Computed values

| Formula | Space group | System | experiment | Functional | Remark | Result |
|---|---|---|---|---|---|---|
| Co3FeO4(OH)4 | #8 | - | - | r²SCAN | - | cell volume per atom 7.2 A^3/atom |
| Cs2Na2V2F11 | #139 | - | - | the learned potential PET-OMATPES, at its own relaxed structure and not DFT's | - | volume after relaxation with a machine learning potential 18.50 A^3/atom; MLIP formation energy (MLIP-relaxed structures) -3.103 eV per atom; MLIP energy above competing phases (MLIP-relaxed structures) 98 meV atom⁻¹ |
| GaTaO4 (gallium tantalate) | #4 | - | - | HSEsol | - | net magnetization 0.00 Bohr magnetons per atom |
| Co2PtS3 | #115 | - | - | r²SCAN+rVV10 fit to orders, mean field | - | MFA antiferromagnetic transition temperature T_N by energy-mapping analysis 617 K |
| double perovskite Y2NiRuO6 | - | - | - | r²SCAN | - | site magnetic moment (max.) 1.57 μ_B; Js 0.00 T; energy advantage of parallel spin alignment over the best alternative arrangement -43 meV per magnetic atom |
| CsNbCl3 | #194 | - | - | GGA-PBE | - | D_calc 3.46 g/cm3; cohesive energy 3.70 eV per atom |
| CaCo2P2 | #139 | NSP calculation | - | GGA-PBE | - | cell volume per atom 15.0 A^3/atom |
| LiNi2BeSi2 | P-3m1 | - | - | r²SCAN | - | net magnetization 0.00 Bohr magnetons per atom |
| MnRhAs | #189 | - | - | r²SCAN+rVV10 | - | D_calc 8.69 g/cm3; E_hull (compound itself excluded from the hull) -21 meV atom⁻¹; cohesive energy 4.64 eV per atom; DOS(EF) 0.52 per eV per atom |
| KSnAs | #215 | - | KSnAs (P63mc): volume = 31.13 Å³/atom (diffraction) | r²SCAN | - | cell volume per atom 31.7 A^3/atom |
| Ba2NiUO6 | #225 | - | - | r²SCAN | the magnetic order is undecided | site magnetic moment (max.) 1.62 μ_B; Js 0.00 T; energy advantage of parallel spin alignment over the best alternative arrangement 0.0 meV per magnetic atom |
| Cs2IO4(O2) | #65 | - | - | r²SCAN | - | site magnetic moment (max.) 0.47 μ_B; Js 0.10 T; modulus of the electron spin polarization P(EF) 63 %; energy advantage of parallel spin alignment over the best alternative arrangement 10 meV per magnetic atom |
| Ti7Ru9Sn4 | #82 | - | - | r²SCAN | - | K0 209 GPa |
| CuZnO2 | #51 | - | - | r²SCAN linear response, Monte Carlo | - | antiferromagnetic ordering temperature T_N from linear-response exchange parameters 255 K |
| Mn3Pt5Zn2 | #83 | - | - | r²SCAN | - | net magnetization 0.00 Bohr magnetons per atom |
| Sr3LaCrTc3O12 | #1 | - | - | r²SCAN+U | - | cell volume per atom 12.2 A^3/atom |
| SrIn2 | #194 | - | - | r²SCAN | - | D_calc 5.90 g/cm3; E_hull (compound itself excluded from the hull) -101 meV atom⁻¹; cohesive energy 2.82 eV per atom; DOS(EF) 0.11 per eV per atom |
| PaCoGeH2 | #187 | - | - | r²SCAN+rVV10 | - | D_calc 10.57 g/cm3; E_hull (compound itself excluded from the hull) -50 meV atom⁻¹; cohesive energy 4.61 eV per atom; DOS(EF) 0.22 per eV per atom |
| Gd2Ir6Cu6Zn5 | #166 | - | - | r²SCAN | - | G 63 GPa; Young modulus 166 GPa |
| chalcopyrite MgSiAs2 | I-42d | - | - | diffusion Monte Carlo on cohesion (with LDA's fixed nodes) | - | atomisation energy per atom calculated with diffusion QMC 3.41 eV per atom |
| Na2Zn2Ti2O7 | P1 | - | - | r²SCAN+U | - | D_calc 3.97 g/cm3; E_hull (compound itself excluded from the hull) 83 meV atom⁻¹ |
| TmPt | #221 | - | - | GGA-PBE | 4f moments left out | net magnetization 0.00 Bohr magnetons per atom |
| NiMnAc2O6 | #148 | - | - | r²SCAN+U | - | net magnetization 0.50 Bohr magnetons per atom |
| Rb2Bi2(SeO3)3F2 | #8 | - | - | r²SCAN | - | D_calc 5.51 g/cm3; E_hull (compound itself excluded from the hull) -30 meV atom⁻¹; cohesive energy 3.78 eV per atom |
| LiNd2BiO6 | #14 | - | - | r²SCAN | - | relative mass loss Δm/m0 for the first O2 release step 1.3 % |
| Tl3InAs2 | P-1 | - | - | HSE | - | calculated electronic band gap 0.00 eV |
| RbAgPdCl6 | #146 | - | - | HSEsol | - | calculated min. direct gap 1.66 eV; D_calc 3.66 g/cm3; E_hull (compound itself excluded from the hull) 77 meV atom⁻¹ |
| VTcCl6 | P2/m | - | - | r²SCAN+U+rVV10 | - | formation enthalpy -1.18 eV per atom |
| U2Cr2C3 | #12 | - | - | r²SCAN | - | cell volume per atom 12.1 A^3/atom |
| TlBa2TaO6 | I4/m | - | - | r²SCAN | - | cell volume per atom 14.9 A^3/atom |
| Na2Al2O(BO3)2 | #163 | - | - | r²SCAN | - | net magnetization 0.00 Bohr magnetons per atom |
| CsZnCl3 | #62 | - | - | r²SCAN+rVV10 | - | cell volume per atom 28.4 A^3/atom |